First-principles data

RPBE predicts that GaAlO₃ (No. 221) has a mean atomic volume of 10.1 Å^3/atom. PBEsol predicts that ordered Hf₁.₅Zr₀.₅N (No. 38) (ε_[001] = +2.4%, uniaxial) has a mean atomic volume of 15.4 Å^3/atom. PBE+D3(BJ) predicts that W₂Mo₂S₇Se (No. 6) (ε_[010] = -3%, uniaxial) has a mean atomic volume of 17.3 Å^3/atom. PET-OMAD-S (machine-learned potential) gives Ti₂V₂AlN₃ (No. 186) (at 4 gigapascals) a mean atomic volume of 10.3 Å^3/atom. vdW-DF-C09 predicts that zinc oxide (No. 216) has a mean atomic volume of 11.8 Å^3/atom. Experimentally, ZnO (P63mc) has a volume of 11.90 Å³/atom (298 K, diffraction). rigid-ion Morse (force field) predicts that Ba2ZrTiO6 (Amm2) (+3% biaxial strain in the (001) plane) (remark: doubtful) has a mean atomic volume of 14.4 Å^3/atom. SevenNet-l3i5 (machine-learned potential) gives ferroelectric orthorhombic hafnium oxide a mean atomic volume of 11.3 Å^3/atom. In the lab, HfO2 (P21/c) shows a volume of 11.53 Å³/atom (diffraction). MACE-MPA-0 (machine-learned potential) gives ordered AlAs₀.₅Sb₀.₅ (No. 115) (under biaxial strain of -1% in the (001) plane) a mean atomic volume of 26.1 Å^3/atom.